Simulation summary

| Formula | Symmetry | Theory | Remark | Theoretical energy band gap [eV] | expt. |
|---|---|---|---|---|---|
| Ag4P2S7 | C2/c | r²SCAN+rVV10 | - | 2.14 | - |
| Zn7PdGe8As12P4 | P1 | HSE06 | - | 0.00 | - |
| Ga8P8TeSe31 | P1 | optB86b-vdW | - | 1.20 | - |
| copper magnesium indium telluride CuMgInTe3 | I-42d | HSE06 | - | 1.45 | - |
| In2CuAsTe2 | I-4m2 | HSE06 | - | 0.63 | - |
| Be8TiSi7As4P12 | P1 | HSE06 | - | 1.72 | - |
| Sr8Sb5Cl | I-4 | r²SCAN+rVV10 | - | 1.30 | - |
| erbium copper antimonide Er3Cu3Sb4 | I-43d | r²SCANh | 4f levels left out | 0.78 | - |
| strontium silicide Sr3Si2 | P43212 | HSE06 | - | 0.78 | - |
| CsBC2F8 | P21/m | HSE06 | - | 8.36 | - |
| X1-lanthanum oxyorthosilicate | - | DD-r²SCANH with spin-orbit coupling | - | 7.45 | optical gap = 4.94 eV (undoped, indirect Tauc plot, diffuse reflectance) |
| aluminum telluride Al2Te5 | I4/m | HSE06 | - | 1.79 | - |
| chalcopyrite copper aluminum disulfide | I-42d | DD-RSH-CAM with spin-orbit coupling | - | 3.90 | band gap = 3.5 eV (chalcopyrite, direct) |
| InZnAsSe | R3m | HSE06 | - | 0.95 | - |
| barium zinc fluoride Ba2Zn3F10 | C2/m | DD-r²SCANH with spin-orbit coupling | - | 10.12 | - |
| La6TaO12 | P-1 | PBE0 | - | 2.81 | - |
| magnesium zinc sulfide MgZn4S5 | P3m1 | DD-RSH-CAM with spin-orbit coupling | - | 4.28 | - |
| Hg3ZnS4 | I-42m | HSE06 | - | 1.01 | - |
| HoSeBr | Pmmn | r²SCAN+D4 | 4f levels left out | 2.72 | - |
| intermetallic Ca2PdIn3 | Cm | r2SCAN | - | 0.00 | - |
| PbZn7In16O32 | P-43m | r²SCANh | - | 1.98 | - |
| orthorhombic bismuth niobate | - | G0W0 with spin-orbit coupling | - | 4.32 | band gap = 3.08 eV (powder, diffuse reflectance) |
| Al15GaC8S8 | C2 | r²SCANh | - | 2.60 | - |
| Al4SbAs3 | P-43m | r²SCAN+rVV10 | - | 1.06 | - |